Calculated properties

formula, symmetry, functional, result, measured
strontium cobalt tungsten oxide (Sr2CoWO6), Fm-3m, LDA+U, electronic DOS in a window of about ±0.2 eV centered on the Fermi energy 0.433 states/eV per atom; spin polarization ratio near the Fermi energy -100 %; largest atomic spin magnetic moment 2.743 μB, "Sr2CoWO6 (P21/c): ordered moment = 2.35 μB (powder, for Co, 4 K, neutron diffraction)"
Sn2NbS5Se, P3m1, rev-vdW-DF2, electronic DOS in a window of about ±0.2 eV centered on the Fermi energy 0.278 states/eV per atom, -